DFT results

Within DFT-PBEsol, hexagonal LiI (-2.25% biaxial strain in the (0001) plane) is found to have a min. optical phonon freq. at Γ (imag. as negative) of 26.19 cm^-1, an ε_∞ (isotropic average) of 3.333, a direction-averaged n(0) of 1.825 and a birefringence (n_e − n_o) of 0.000. In the lab, unstrained LiI (Fm-3m) shows an electronic permittivity of 3.8 (tabulated) and a refractive index of 1.955 (at 589 nm, 298 K).
Within DFT-PBEsol, TiTaO4 (Cmmm, orthorhombic) (+0.5% biaxial strain in the (100) plane) is found to have an electronic density of states near the Fermi level (within about 0.2 eV) of 0.534 states/eV per atom, a near-E_F spin polarization of 42.72 %, a maximum local spin moment of 0.428 μB, an E_strain of 0.713 meV/atom and a mean in-plane stress (negative in compression) of 2.572 GPa.